With DFT (r2SCAN), we obtain for Au2 Co1 Ga1 Sc4 [R-3m, No. 166] a volume per atom of 18.2 Å³ per atom.
Calculations on Cr1 N1 [I4/mmm, No. 139] with DFT (r2SCAN) yield a ΔE$_f$ of -0.83 eV atom⁻¹. In experiments on Cr1 N1 (Fm-3m), the formation enthalpy is -28.26 kcal/mol (298 K).
With optB88-vdW, we obtain for Nb3 Se4 [P6$_3$/m, No. 176] a density of states within about 0.4 eV of the Fermi energy of 0.470 states/eV per atom.
Calculations on C5H8Te3 [C2/c] with HSE06+D3 yield an electron effective mass m* of 1.03 m0.
Calculations on ordered Si$_{0.2}$Ge$_{0.8}$ [R-3m, No. 166] (under 4.5 GPa) with mBJ yield a calculated band gap of 0.93 eV. When Si0.2Ge0.8 (alloy, Fd-3m) at ambient pressure is measured, the band gap is 0.86 eV (single crystal).
Calculations on ordered Sb$_{0.5}$P$_{0.5}$As$_2$Al$_2$ [Imm2, No. 44] with r2SCAN-L yield a density of states within about 0.2 eV of the Fermi energy of 0.214 states/eV per atom.
With DFT-PBEsol, we obtain for wolframite InNbO$_4$ (biaxially strained by -1% in the (001) plane) an energy relative to the unstrained structure of 2.316 meV per atom and a mean in-plane stress σ$_∥$ (positive = tensile) of -2.836 GPa.
Calculations on Hg1 S1 [Pm-3m, No. 221] with rSCAN yield a calculated band gap of 0.00 eV. In experiments on Hg1 S1 (phase not stated), the band gap is 2.0 eV (pigment vermilion).
Calculations on S1 Se5 Sn1 Zr2 [Cm, No. 8] (biaxially strained by +1.6% in the (001) plane, cell otherwise fixed) with r2SCAN+D3(BJ) yield an energy relative to the unstrained structure of 5.113 meV per atom and a mean in-plane stress σ$_∥$ (positive = tensile) of 1.986 GPa.
With hybrid DFT (HSE06), we obtain for Ag1 Cu2 In5 [Cm, No. 8] (biaxially strained by -0.8% in the (001) plane) a calculated band gap of 0.00 eV.
Calculations on Ag3 Ta1 [Fm-3m, No. 225] with hybrid DFT (HSE06) yield a volume per atom of 17.2 Å³ per atom.
With r2SCAN+D3(BJ), we obtain for ordered AlP$_{0.4}$As$_{0.4}$Sb$_{0.2}$ [C2, No. 5] (lattice fixed to that of Ga$_5$P$_2$As$_2$Sb) a calculated min. direct gap of 1.894 eV.
With DFT-PBEsol, we obtain for Ni1 Rh1 Ta4 [I422, No. 97] (lattice fixed to that of Ta$_4$RhSn) a mean nearest-neighbor separation of 2.699 Å and a ⟨d$_{NN}$⟩ (Ni site, 10-fold coordination) of 2.716 Å.
Calculations on Ca2Al3Ga5 [Amm2] with DFT (r2SCAN) (remark: doubtful) yield a ΔE relative to the C222 configuration of 65.85 meV per atom.
Calculations on In2 Se3 Ti1 [P2$_1$/m, No. 11] (lattice fixed to that of In$_2$ZrSe$_3$) with hybrid DFT (HSE06) yield a calculated min. direct gap of 0.356 eV.
Calculations on CH$_3$N$_3$O$_2$S [P-1, No. 2] with RS-DDH yield a calculated min. direct gap of 7.783 eV.
With PBEsol+DMFT, we obtain for Co3 Cu1 Ni2 [P4mm, No. 99] a maximum long-time d-shell magnetic moment in the paramagnetic phase of 1.084 μ_B, a largest instantaneous d-electron local moment of 1.669 μ_B and an effective mass enhancement of 2.439.
With DFT (r2SCAN), we obtain for Ca1 Ga1 Sn1 [P6$_3$/mmc, No. 194] (under 1 GPa) a cell parameter a of 4.450 Å, a lattice constant c of 17.55 Å, a calculated density of 5.044 g/cm3, a mean nearest-neighbor separation of 2.855 Å, a minimum distance from Ca to its nearest neighbors of 2.956 Å and a first-shell Ca bond distance (max.) of 3.259 Å.
Calculations on A15 Nb$_3$Au (+1.5% uniaxial deformation along [001], cell otherwise fixed) with DFT (r2SCAN) yield a density of states within about 0.2 eV of the Fermi energy of 1.448 states/eV per atom, an energy relative to the unstrained structure of 3.779 meV per atom and an applied uniaxial stress (σ > 0 for tension) of 4.954 GPa.
With DFT-PBEsol, we obtain for V3Ni2 [C2/c] a volume per atom of 11.8 Å³ per atom.
With DFT (r2SCAN), we obtain for Pt6 Sn1 W1 [P4/mmm, No. 123] a calculated density of 19.26 g/cm3, a mean nearest-neighbor separation of 2.761 Å, a cell parameter a of 3.961 Å, a lattice constant c of 8.091 Å and a ⟨d$_{NN}$⟩ (W site, 12-fold coordination) of 2.765 Å.
Calculations on tetragonal perovskite KNbO$_3$ (biaxially strained by -1% in the (110) plane) with DFT (r2SCAN) yield a volume per atom of 12.8 Å³ per atom. As measured, unstrained KNbO3 (P4mm) has a volume of 12.98 Å³/atom (diffraction).
Calculations on Ag2 Cd1 Se3 Si1 Te1 [Cm, No. 8] (under 1.5 GPa) with MACE-MPA-0 (machine-learned potential) yield a volume per atom of 27.1 Å³ per atom.
With EAM (force field), we obtain for ZrCuAl [Imma] (-1.5% uniaxial strain along [010]) a volume per atom of 16.4 Å³ per atom.
With HSE12s, we obtain for α-Zn$_2$V$_2$O$_7$ a calculated band gap of 4.27 eV.
With DFT-PBEsol, we obtain for Pb5 Se6 Sn1 [P-3m1, No. 164] a volume per atom of 27.9 Å³ per atom.
With HSE12s, we obtain for InScN2 [P-3m1] (P-3m1 order with 25% unlike pairs) a calculated band gap of 1.78 eV.
With rMS-RPBEl, we obtain for Nb4 Si3 [I4/mmm, No. 139] a density of states within about 0.2 eV of the Fermi energy of 0.584 states/eV per atom.
Calculations on ordered In$_{0.25}$Ga$_{0.5}$Al$_{0.25}$Sb [Aem2, No. 39] with hybrid DFT (HSE06) yield a 50th-percentile optical transition energy of 3.760 eV.
Calculations on PdAgBr6 [C2/m] with r2SCAN+D3(BJ) yield a cell parameter a of 6.571 Å, a cell length b of 10.74 Å, a lattice constant c of 6.691 Å, a calculated density of 5.058 g/cm3, a mean nearest-neighbor separation of 2.512 Å and a lattice angle β of the conventional cell of 105.4 °.
With MACE-MPA-0 (machine-learned potential), we obtain for Co1 Nb2 Os3 [R-3m, No. 166] a lowest zone-center optical phonon frequency (negative if imaginary) of -67.33 cm⁻¹.
With DFT-PBEsol, we obtain for SrMgAg2Au3 [C2] a lowest zone-center optical phonon frequency (negative if imaginary) of 54.97 cm⁻¹.